Calculated properties

SiGeO4 in Cc, +0.8% biaxial strain in the (001) plane
functional: PBEsol
remark: without LO-TO splitting
highest-frequency Γ mode without LO–TO splitting: 1083 cm⁻¹

lead magnesium tin telluride (Pb2MgSnTe4) in R3m, +1% biaxial strain in the (11-20) plane
functional: CHGNet 0.3.0 (machine-learned potential)
remark: without LO-TO splitting
highest-frequency Γ mode without LO–TO splitting: 150 cm⁻¹

intermetallic CuAu2NiIn in P3m1
functional: r²SCAN
remark: without LO-TO splitting
highest-frequency Γ mode without LO–TO splitting: 205 cm⁻¹

intermetallic Ti2Ni in I4/mmm, +1.2% biaxial strain in the (001) plane
functional: HSE06
remark: without LO-TO splitting
highest-frequency Γ mode without LO–TO splitting: 333 cm⁻¹

BeCa3O4 in I-42m
functional: r²SCAN+D3(BJ)
remark: without LO-TO splitting
highest-frequency Γ mode without LO–TO splitting: 620 cm⁻¹

calcium iridium rhodium oxide (CaIrRhO6) in P312, on the lattice of BaIrRhO6
functional: HSE06
remark: doubtful; without LO-TO splitting
highest-frequency Γ mode without LO–TO splitting: 900 cm⁻¹

InNa3I2Cl4 in P-1, +3% biaxial strain in the (001) plane
functional: r²SCAN
remark: without LO-TO splitting
highest-frequency Γ mode without LO–TO splitting: 217 cm⁻¹

NiAl3 in C2/m
functional: MEAM (force field)
remark: doubtful: it relaxed to a cell whose proportions differ from the given one's by over 8%; without LO-TO splitting
highest-frequency Γ mode without LO–TO splitting: 389 cm⁻¹

chalcopyrite InLiTe2 in I-42d, +1.6% biaxial strain in the (110) plane
functional: r²SCAN
remark: without LO-TO splitting
highest-frequency Γ mode without LO–TO splitting: 305 cm⁻¹

SnPbTeSe in P2_1/m, +2.4% shear strain between [100] and [010]
functional: PET-OMat-S (machine-learned potential)
remark: without LO-TO splitting
highest-frequency Γ mode without LO–TO splitting: 120 cm⁻¹

spinel Ni2GeO4, at 12 GPa
functional: PBEsol
remark: without LO-TO splitting
highest-frequency Γ mode without LO–TO splitting: 732 cm⁻¹

AlPGeS in P3m1
functional: rVV10
remark: without LO-TO splitting
highest-frequency Γ mode without LO–TO splitting: 423 cm⁻¹

SnSi2CGe2 in Imm2
functional: PBEsol
remark: without LO-TO splitting
highest-frequency Γ mode without LO–TO splitting: 523 cm⁻¹

B2AsN in P-4m2
functional: LDA
remark: without LO-TO splitting
highest-frequency Γ mode without LO–TO splitting: 850 cm⁻¹

Sn2Zn2Cu4Se7S in P1, at 1.5 GPa
functional: r²SCAN
remark: without LO-TO splitting
highest-frequency Γ mode without LO–TO splitting: 317 cm⁻¹

potassium thallium barium bromide (KTlBa2Br6) in R3
functional: rev-vdW-DF2
remark: without LO-TO splitting
highest-frequency Γ mode without LO–TO splitting: 127 cm⁻¹

HfAu2BaSe3S in P1
functional: r²SCAN
remark: without LO-TO splitting
highest-frequency Γ mode without LO–TO splitting: 346 cm⁻¹

intermetallic PdCu in C2/m, on the lattice of PdAu
functional: PET-MAD-S 1.6 (machine-learned potential)
remark: without LO-TO splitting
highest-frequency Γ mode without LO–TO splitting: 124 cm⁻¹

cadmium zinc indium oxide (CdZn2In2O6) in R3m, +1.5% biaxial strain in the (11-20) plane
functional: SevenNet-0 (machine-learned potential)
remark: without LO-TO splitting
highest-frequency Γ mode without LO–TO splitting: 624 cm⁻¹

stannite SnCdCu2Te4, +1.6% uniaxial strain along [001], other dimensions held
functional: PBEsol
remark: without LO-TO splitting
highest-frequency Γ mode without LO–TO splitting: 180 cm⁻¹
expt.: unstrained SnCdCu2Te4 (I-42m): highest zone-centre phonon 196 cm⁻¹ (powder, Raman)

H2HgNCl in Pmma, +0.5% uniaxial strain along [010]
functional: MACE-MPA-0+D3(BJ) (machine-learned potential)
remark: without LO-TO splitting
highest-frequency Γ mode without LO–TO splitting: 3229 cm⁻¹

silver aluminum silicide (AgAl4Si) in I4_1/amd
functional: PBEsol
remark: without LO-TO splitting
highest-frequency Γ mode without LO–TO splitting: 331 cm⁻¹

intermetallic SrCa3Mg6Ga2 in R3m
functional: PET-OMat-S (machine-learned potential)
remark: without LO-TO splitting
highest-frequency Γ mode without LO–TO splitting: 309 cm⁻¹

intermetallic Nb3Rh in Pm-3n
functional: PBEsol
remark: without LO-TO splitting
highest-frequency Γ mode without LO–TO splitting: 281 cm⁻¹

LaLuO3 in Pnma, +1% biaxial strain in the (001) plane
functional: PBEsol
remark: without LO-TO splitting
highest-frequency Γ mode without LO–TO splitting: 614 cm⁻¹

beryllium cadmium sulfide (BeCd3S4) in P-43m, +1% biaxial strain in the (001) plane, other dimensions held
functional: BLYP+D3(BJ)
remark: without LO-TO splitting
highest-frequency Γ mode without LO–TO splitting: 465 cm⁻¹

MgCdZnS3 in R3m
functional: PET-OMAD-S (machine-learned potential)
remark: without LO-TO splitting
highest-frequency Γ mode without LO–TO splitting: 360 cm⁻¹

SnMgP2O8 in C2/m
functional: PBEsol
remark: without LO-TO splitting
highest-frequency Γ mode without LO–TO splitting: 1216 cm⁻¹

YTiPtPd in F-43m
functional: PBEsol
remark: without LO-TO splitting
highest-frequency Γ mode without LO–TO splitting: 201 cm⁻¹

intermetallic Mn3Co4Pb in I4/mmm
functional: r²SCAN
remark: without LO-TO splitting
highest-frequency Γ mode without LO–TO splitting: 283 cm⁻¹

Li2TlI3 in P-4m2
functional: LDA
remark: without LO-TO splitting
highest-frequency Γ mode without LO–TO splitting: 390 cm⁻¹

intermetallic Zr2CoNi in P2_1/m, at 4 GPa
functional: r²SCAN
remark: without LO-TO splitting
highest-frequency Γ mode without LO–TO splitting: 232 cm⁻¹